ZrTiAs (I4/mmm), at 10 GPa by r2SCAN+SOC => theoretical bandgap 0.00 eV
LiScSTe (Cc) by vdW-DF3-opt1 => theoretical bandgap 1.63 eV
BaLaPd6Au4 (Immm) by HSE06 => theoretical bandgap 0.00 eV
In3BP3As (R3m) by optB86b-vdW => theoretical bandgap 0.00 eV
α-PbO, ε_[100] = +1.6%, uniaxial by r2SCAN+rVV10 => theoretical bandgap 1.48 eV; vs lab value: unstrained PbO (litharge (α, tetragonal), P4/nmm): band gap = 1.9 eV
BaSrSi4 (C222_1) by LDA => theoretical bandgap 0.00 eV
CaAg2Ge2 (I4/mmm) by HSE06 => theoretical bandgap 0.00 eV
K2Sn2PSb (P3m1), at the lattice parameters of Rb2Sn2PSb by HSE12 => theoretical bandgap 0.70 eV
trigonal BaSi2, +5.4% shear, axes [0001] and [1-100] by GAM => theoretical bandgap 0.00 eV; vs lab value: unstrained BaSi2 (orthorhombic BaSi2 type, Pnma): band gap = 1.3 eV (300 K, indirect)
Cs2H2FCl3 (Fmm2), -2.4% uniaxial strain along [100] by M06-SX => theoretical bandgap 6.24 eV
SrCaBi4O8 (Cm), +2.4% biaxial strain in the (100) plane by r2SCAN+D4 => theoretical bandgap 3.05 eV
yavapaiite-type BaHfP2O8, ε_[001] = -1.5%, uniaxial by HSE06 => theoretical bandgap 6.81 eV
tetragonal PbTiO3 (P4mm), -3.6% uniaxial strain along [100], other dimensions held by MS-B86bl => theoretical bandgap 2.11 eV
SnGe5C2 (Cmm2), under 2 GPa pressure by PBEsol => theoretical bandgap 0.00 eV
CaBi2SnO6 (R3), at 6 GPa by revM11 => theoretical bandgap 9.26 eV
A15 V3Ir, +1.2% (111) biaxial strain by HSE06 => theoretical bandgap 0.00 eV; vs lab value: unstrained V3Ir (A15, Pm-3n): band gap = 0 eV (a metal, no gap)
BaGa2O4 (P2_1) by DD-r2SCANH => theoretical bandgap 6.51 eV
CsK2Sb (Fm-3m), -3% biaxial strain in the (001) plane, other dimensions held by DD-RSH-CAM => theoretical bandgap 1.93 eV; vs lab value: CsK2Sb (cubic, Fm-3m): band gap = 1.0 eV (p-type photocathode)
Ba3Hf2O7 (I4/mmm), +1.5% (100) biaxial strain by HSE06 => theoretical bandgap 5.11 eV
BaAgGe3 (I4mm) by HSE06 => theoretical bandgap 0.00 eV
In3AlSb2As2 (Pmm2) by HSE06 => theoretical bandgap 0.46 eV
Ca2CuO3 (Immm), +1.5% uniaxial strain along [001] by HSE06 => theoretical bandgap 0.00 eV; vs lab value: unstrained Ca2CuO3 (Immm): band gap = 1.7 eV (electron spectroscopy)
Mg2Cd4S3Se3 (Cm) by HSE06 => theoretical bandgap 1.35 eV
Ca2CuO2I (R-3m) by WC => theoretical bandgap 2.51 eV
InNbO4 (P2/c) by evGW0@r2SCAN => theoretical bandgap 5.16 eV
Hf2TiS5Se (Cm) by PBEsol => theoretical bandgap 0.36 eV
Pt (P6_3/mmc) by HSE06 => theoretical bandgap 0.00 eV; vs lab value: Pt (Fm-3m): band gap = 0 eV (a metal, no gap)
LiRh (P-6m2) by HSE06 => theoretical bandgap 0.00 eV; vs lab value: band gap = 0 eV (a metal, no gap)
BiTeF (P6_3mc) by r2SCAN+D3(BJ)-ATM => theoretical bandgap 1.50 eV
MgZnO2 (R3m), -0.5% (0001) biaxial strain by PBEsol+D3 => theoretical bandgap 1.59 eV; vs lab value: Mg0.5Zn0.5O (alloy): band gap = 4.5 eV (film, metastable solid solution)
MgHg3Se4 (P-43m), at the lattice parameters of MgHg3S4 by GW (G0W0@r2SCAN) => theoretical bandgap 1.05 eV
NbIrGe (P-6m2) by HSE06 => theoretical bandgap 0.00 eV